Computed values

With r²SCAN, we obtain for NbV2W3Mo6 (Cmmm) a spectral extent of optical hyperbolicity of 0.00 eV and an average interband ε₂ between 800 and 2500 nm of 41.
Calculations on PbBi₂F₈ (No. 12) with r²SCAN yield an electron DOS mass mde of 3.4 mₑ, a conduction band effective density of states Nc at 300 K of 1.6e+20 cm^-3, an energy separation between the two lowest conduction bands of 0.01 eV, a hole effective mass mh* of 2.2 mₑ, a mdh* of 3.3 mₑ and a hole effective density of states (Nv) at 300 K of 1.5e+20 cm^-3.
With r²SCAN, we obtain for Rb₂Li₂ZrO₄ (No. 12) a volume per atom of 13.9 Å^3/atom.
With r²SCAN+rVV10 shifted to the HSE06 gap, we obtain for Ag₂PbNpBr₈ (No. 2) an index of refraction at 30° to the b-axis for a wavelength of 589 nm of 2.13, a refractive index at 589 nm at 19° to the c axis of 2.25 and a refractive index n at 39° from [100] (λ = 589 nm) of 2.41.
With r²SCAN+rVV10, we obtain for 1T-PtS₂ a B/G of 1.42, a vl of 3.56 km/s, a transverse sound velocity of 2.15 km/s, a vm of 2.37 km/s, a Debye temp. of 266 K and an amorphous limit of the lattice thermal conductivity of 0.62 W/mK.
Calculations on C6H8FeKN3O10 (P2/c) with r²SCAN+U+rVV10 yield a volume per atom of 10.2 Å^3/atom. Experiment gives it a volume of 10.66 Å³/atom (110 K, diffraction).
Calculations on EuTiF₆ (No. 225) with HSE06 yield a theoretical smallest direct band-gap energy Eg,dir of 0.82 eV.
With r²SCAN, we obtain for Cu₅Zn₄Al (No. 123) an occupation n_3d per Cu atom of 9.8, a band center ε_3d − EF of occupied Cu states of -3.64 eV, an occupation n_3d per Zn atom of 10, a band center ε_3d − EF of occupied Zn states of -7.78 eV, an occupation n_3p per Al atom of 2.8 and a band center ε_3p − EF of occupied Al states of -4.57 eV.
Calculations on RbPt2O3 (R-3m) with r²SCAN shifted to the HSE06 gap yield a theoretical onset–gap separation (E_onset − E_gap) of 0.35 eV, a lowest photon energy with direct absorption coefficient α_dir ≥ 10 μm⁻¹ of 3.11 eV, an α_dir(589 nm) of 0.00 per μm and a photovoltaic efficiency limit of a 0.5 μm film from direct optical transitions of 9.6 %.
With r²SCAN, we obtain for Zr₃Mn₂Si₃ (No. 63) a total magnetic moment per atom of 0.00 μB/atom.
Calculations on ZnNiCoO(PO4)2 (Pnma) with r²SCAN+U yield an unsigned quadrupole coupling constant (QCC) of Ni of 14.6 MHz, a frequency of the uppermost Ni NQR line of 7.94 MHz, a Vzz at the Co nucleus of 14.8 ×10²¹ V/m², an EFG asymmetry parameter η at the Co site of 0.07, an unsigned quadrupole coupling constant (QCC) of Co of 150 MHz and a frequency of the uppermost Co NQR line of 32.2 MHz.
Calculations on Be2B24C (C222) with r²SCAN yield an E_above_hull of 0.0 meV/atom, a crystal binding energy relative to isolated atoms of 6.20 eV atom⁻¹ and a theoretical density of 2.50 g/cm^3.
Calculations on Ti₃VIr (No. 221) with r²SCAN with spin–orbit coupling yield a V orbital moment for magnetization along the a axis of -0.011 μ_B and an Ir orbital moment for magnetization along the a axis of 0.013 μ_B.
With r²SCAN, we obtain for Ta2Cr4Zn3C3 (C2/c) a theoretical band gap including spin-orbit coupling of 0.00 eV.
Calculations on Ba₂PoO₄ (No. 139) with r²SCAN shifted to the HSE06 gap yield a zero-frequency electronic refractive index of 2.55, a clamped-ion dielectric permittivity ε(∞) of 6.49, a real refractive index (589 nm) of 2.29, a long-wavelength Δn of 0.426, a birefringence at 589 nm of 0.075 and a lowest photon energy with direct absorption coefficient α_dir ≥ 1 μm⁻¹ of 0.93 eV.
Calculations on K₂(H₆TeO₆)(NO₃)₂·2H₂O (No. 14) with r²SCAN yield an electron DOS mass mde of 3.1 mₑ, a conduction band effective density of states Nc at 300 K of 1.3e+20 cm^-3, an energy separation between the two lowest conduction bands of 0.00 eV, a mdh* of 32 mₑ, a hole effective density of states (Nv) at 300 K of 4.6e+21 cm^-3 and an energy separation between the two highest valence bands of 0.00 eV.
With r²SCAN, we obtain for Sr₄Ca₄Mg (No. 139) an unscreened Drude ħω_p of 3.00 eV, a lowest principal unscreened plasma frequency of 2.92 eV, a lowest plasmon energy ħω_pl of 8.22 eV, a plasmonic figure of merit −ε′/ε″ at 633 nm of 1.8, a solar-weighted absorptance of an optically thick sample of 29 % and a light transmittance τv of a 10 nm layer of 62 %.
Calculations on C₂₀H₁₁F₂NO₂ (No. 2) with r²SCAN+rVV10 yield a theoretical energy gap of 2.17 eV.
With r²SCAN+rVV10 shifted to the HSE06 gap, we obtain for KNbCl₆ (No. 15) a zero-frequency electronic refractive index of 2.05, a clamped-ion dielectric permittivity ε(∞) of 4.22, a real refractive index (589 nm) of 2.19, a long-wavelength Δn of 0.025, a birefringence at 589 nm of 0.043 and a νd of 9.1.
With r²SCAN, we obtain for Pd4Au2Bi3 (C2/m) an average interband ε₂ between 800 and 2500 nm of 51.
Calculations on CsK₂SbI₆ (No. 146) with r²SCAN+rVV10 yield an enthalpy of formation of -1.14 eV atom⁻¹.
Calculations on Ca₂GeTe₄ (No. 62) with r²SCAN+rVV10 yield an enthalpy of formation of -1.05 eV atom⁻¹.
With HSE06, we obtain for CaEu(OH)₂Br₂ (No. 156) a theoretical energy gap of 2.64 eV.
Calculations on Tl₂PmTbSe₄ (No. 10) with r²SCAN+rVV10 yield an energy separation between the two highest valence bands of 0.89 eV.
With r²SCAN, we obtain for Fe₆CoAl (No. 123) a reflection dip wavelength λ_dip of 410 nm and a R_min at the reflectivity dip of 51 %.
With HSE06, we obtain for AgFe2F8 (C2/m) a theoretical smallest direct band-gap energy Eg,dir of 2.89 eV.
Calculations on Rb2Ba3I8 (C2/m) with r²SCAN+rVV10 yield an average Bader volume of Rb of 30.7 Å3, an average Bader volume of Ba of 29.7 Å3 and an average Bader volume of I of 60.5 Å3.
Calculations on Nb₃Rh₂Pd (No. 123) with r²SCAN yield an elastic tensor component C11 of 379 GPa, an elastic tensor component C12 of 124 GPa, an elastic tensor component C13 of 158 GPa, an elastic tensor component C33 of 376 GPa, an elastic tensor component C44 of 109 GPa and an elastic tensor component C66 of 23.8 GPa.
With r²SCAN, we obtain for Sr₂Zn₃GaSn₄ (No. 115) an unscreened Drude ħω_p of 5.08 eV, a lowest principal unscreened plasma frequency of 1.30 eV, a lowest plasmon energy ħω_pl of 12.30 eV, a solar-weighted absorptance of an optically thick sample of 40 %, a light transmittance τv of a 10 nm layer of 18 % and a spectral extent of optical hyperbolicity of 0.79 eV.
With r²SCAN+rVV10 shifted to the HSE06 gap, we obtain for Rb2ZnNp2S6 (C2/m) a RI at 589 nm (close to the ab-plane normal) of 2.13, an index of refraction at 31° to the b-axis for a wavelength of 589 nm of 2.42 and a refractive index n at 31° from [100] (λ = 589 nm) of 2.49.
Calculations on Rb₂PbGe₂S₆ (No. 15) with r²SCAN+rVV10 yield a Ge–S nearest-neighbor distance of 2.16 angstrom, a Pb–S nearest-neighbor distance of 2.86 angstrom and a Rb–S nearest-neighbor distance of 3.34 angstrom.
Calculations on C₁₉H₁₄NOPS (No. 2) with HSE06 yield a theoretical smallest direct band-gap energy Eg,dir of 4.08 eV and a theoretical band gap including spin-orbit coupling of 4.06 eV.